Computed values

formula  symmetry  observed  method  cell volume per atom [Å^3/atom]
B1 ZnO  -  ZnO (P63mc): volume = 11.90 Å³/atom (293 K, diffraction)  r2SCAN  10
TlBiCl6  R3  -  optB86b-vdW  29